{"formula": "GaAl3BP5", "sg": "R3m", "case": "+1% biaxial strain in the (10-10) plane", "xc": "PET-MAD-S 1.6 (machine-learned potential)", "mean atomic volume [Å³ per atom]": 19.0}
{"formula": "Fe2TeS6", "sg": "P42/mnm", "xc": "r2SCAN", "unit-cell parameter a [Å]": 5.696, "c lattice constant [Å]": 10.87, "ρ [g cm⁻³]": 4.066, "average nearest-neighbor distance [Å]": 2.278, "minimum first-shell distance around S [Å]": 2.222, "distance from sulfur to the furthest atom in its first coordination sphere [Å]": 2.776}
{"formula": "AgCu2Al3", "sg": "P-3m1", "xc": "EAM (force field)", "lowest optical-branch frequency at the BZ center (negative for an imaginary mode) [cm-1]": 41.21}
{"formula": "BiVCl6", "sg": "R-3", "xc": "PBEsol", "density of electronic states g(E) within roughly 0.2 eV on either side of the Fermi level [states/eV per atom]": 0.690, "spin polarization around the Fermi energy [%]": 100, "maximum local spin moment [Bohr magnetons]": 1.805}
{"formula": "S", "sg": "C2/c", "xc": "rev-vdW-DF2", "mean atomic volume [Å³ per atom]": 24.1, "measured": "volume = 25.31 Å³/atom (163 K, diffraction)"}
{"formula": "CaMgRh2Si2", "sg": "P-3m1", "xc": "r2SCAN", "density of electronic states g(E) within roughly 0.2 eV on either side of the Fermi level [states/eV per atom]": 0.541}
{"formula": "CuV2O6", "sg": "P-1", "xc": "MACE-MPA-0+D3(BJ) (machine-learned potential)", "mean atomic volume [Å³ per atom]": 12.3}
{"formula": "V4Pd4AgAu3", "sg": "C2", "xc": "PBEsol", "remark": "doubtful", "unit-cell parameter a [Å]": 9.125, "cell parameter along the b axis [Å]": 8.241, "c lattice constant [Å]": 4.747, "ρ [g cm⁻³]": 12.56, "average nearest-neighbor distance [Å]": 2.694, "cell angle beta (conventional cell) [°]": 100.4}
{"formula": "Rh4CoSi2", "sg": "R-3m", "case": "spiral magnetic structure, 120° turn angle", "xc": "HSE06", "net spin moment [Bohr magnetons per atom]": 0.00}
{"formula": "Ba2Au5Sb2As", "sg": "P-4m2", "xc": "LDA", "remark": "doubtful", "density of electronic states g(E) within roughly 0.2 eV on either side of the Fermi level [states/eV per atom]": 0.290}
{"formula": "RhCoZnAl", "sg": "F-43m", "xc": "vdW-DF3-opt1", "C44 [GPa]": 115.9, "Poisson's ratio (Hill)": 0.296, "aggregate compressional wave velocity V_P [km s⁻¹]": 6.097, "transverse sound velocity v_t of the polycrystalline aggregate [km s⁻¹]": 3.284, "θ_D from elastic constants [K]": 472.7}
{"formula": "Y3PdNiCuGa3", "sg": "P-6", "xc": "TM", "mean atomic volume [Å³ per atom]": 18.3}
{"formula": "Ta4SnC2Te", "sg": "P-6m2", "xc": "PET-MAD-S 1.6 (machine-learned potential)", "C44 [GPa]": 84.14, "Poisson's ratio (Hill)": 0.295, "aggregate compressional wave velocity V_P [km s⁻¹]": 4.580, "transverse sound velocity v_t of the polycrystalline aggregate [km s⁻¹]": 2.470, "θ_D from elastic constants [K]": 325.8}
{"formula": "AlPt2Cu5", "sg": "C2/m", "xc": "PBEsol", "mean atomic volume [Å³ per atom]": 12.7}
{"formula": "Cd7ZnS6Se2", "sg": "P3m1", "xc": "r2SCAN", "effective mass of electrons [m₀]": 0.14}
{"formula": "AuCu5", "sg": "P-62m", "xc": "EAM (force field)", "compression modulus [GPa]": 111}